formula; space group; case; theory; remark; result; experiment
MgTiZr2C; P4/mmm; -; HSE06; -; computed energy band gap 0.0 eV; -
AlN; Fm-3m; -1.2% biaxial strain in the (001) plane; PBEsol; -; "lowest optical phonon frequency at Γ (imaginary shown as negative) 418.1 cm⁻¹; mean high-frequency relative permittivity 5.123; directionally averaged long-wavelength refractive index 2.263; Δn (n_e − n_o) 0.024"; "unstrained AlN (P63mc): electronic permittivity 4.6; unstrained AlN (wurtzite, P63mc): refractive index 2.15 (300 K, infrared)"
intermetallic TaRh3; R-3m, #166; -; mBEEF; -; mean atomic volume 14 Å3/atom; TaRh3 (Pm-3m): volume 14.38 Å³/atom (diffraction)
potassium lithium iridium chloride K2LiIrCl6; I4/m, #87; -; PBEsol; -; "lowest optical phonon frequency at Γ (imaginary shown as negative) -66.56 cm⁻¹; mean high-frequency relative permittivity 3.647; directionally averaged long-wavelength refractive index 1.910"; -
intermetallic MnRu3Ga2; P-3m1, #164; -; r2SCAN; without LO-TO splitting; highest optical phonon frequency at Γ 252 cm⁻¹; -
intermetallic Ag3CuAl4; P4/mmm, #123; -; PBEsol; -; lowest optical phonon frequency at Γ (imaginary shown as negative) 56.56 cm⁻¹; -
intermetallic Ba2CaAu; P4/mmm, #123; -; HSE06; -; enthalpy of formation -0.3 eV atom⁻¹; -
Au3Na2KSbP; R3m, #160; biaxially strained by +1.6% in the (0001) plane; r2SCAN; -; mean atomic volume 25 Å3/atom; -
intermetallic RuNi2Al3; P4/mmm, #123; -; sX-LDA; -; computed energy band gap 0.0 eV; -
MgHgTeSe; Cm; -; PBEsol; -; "hole effective mass (harmonic mean over directions) 0.179 mₑ; G_Hill 13.53 GPa; Young's modulus E in the Hill approximation 36.72 GPa; maximum phonon frequency at Γ (simulation cell) 275.3 cm⁻¹; mixing energy relative to MgHgSe2 and MgHgTe2 in the Cm structure -10.37 meV/atom; Poisson's ratio ν_H in the Hill approximation 0.357"; -
ZrHf3Ge4Sb4; I4mm, #107; P = 3 GPa; HSE06; -; mean atomic volume 20 Å3/atom; -
indium bismuth phosphide In8Bi3P5; I-4m2, #119; -; r2SCAN; -; "D_calc 5.861 g/cm^3; mean distance to the closest neighbouring atom 2.645 Å; a-axis lattice constant 8.778 Å; lattice parameter c 12.51 Å; mean bond length at the P site for 4-fold coordination 2.620 Å; mean bond length at the Bi site for 4-fold coordination 2.831 Å"; -
cadmium mercury zinc selenide CdHg2Zn2Se5; I-4m2, #119; biaxially strained by -1% in the (001) plane; vdW-DF-cx; -; "elastic strain energy 0.779 meV/atom; ⟨σ_∥⟩ (tension positive) -0.438 GPa"; -
GeSiO4; Cmmm, #65; shear strain of +3% between the [001] and [100] directions; HSE06; -; computed energy band gap 5.3 eV; -
Sc3In2P2N3; C2/m, #12; -; PBEsol; -; computed energy band gap 0.0 eV; -
strontium scandium silver selenide SrScAgSe3; Cmcm, #63; -; PBEsol; -; conduction-band effective mass 0.72 mₑ; -
Sn2Ge2SSe3; R3m, #160; uniaxial strain ε = -1.5% along [11-20]; r2SCAN; -; "a-axis lattice constant 4.015 Å; lattice parameter c 44.03 Å; D_calc 5.333 g/cm^3; mean distance to the closest neighbouring atom 2.685 Å; minimum distance from Sn to its nearest neighbors 2.683 Å; longest Sn bond length in the first coordination shell 3.370 Å"; -
In2Ga3As4Sb; I-4m2; -; r2SCAN; -; mean atomic volume 26 Å3/atom; -
NbAu3Se3Te; R3m, #160; -; WC; -; mean atomic volume 28 Å3/atom; -
intermetallic Ba2HgIn; Fm-3m, #225; -; HSE06; without LO-TO splitting; highest optical phonon frequency at Γ 84 cm⁻¹; -
intermetallic HfZr3Cu2; P4mm, #99; -; HSE06; -; mean atomic volume 19 Å3/atom; -
Ni2BaSi2O7; I4/mmm, #139; -; r2SCAN; not the ground state; highest spin moment of any atom 1.660 μ_B; -
BaS2O6; R3; -; SCAN+rVV10; -; hole effective mass (harmonic mean over directions) 1.781 mₑ; -
In2MnZnF6; Fm-3m; -; r2SCAN; without LO-TO splitting; highest optical phonon frequency at Γ 472 cm⁻¹; -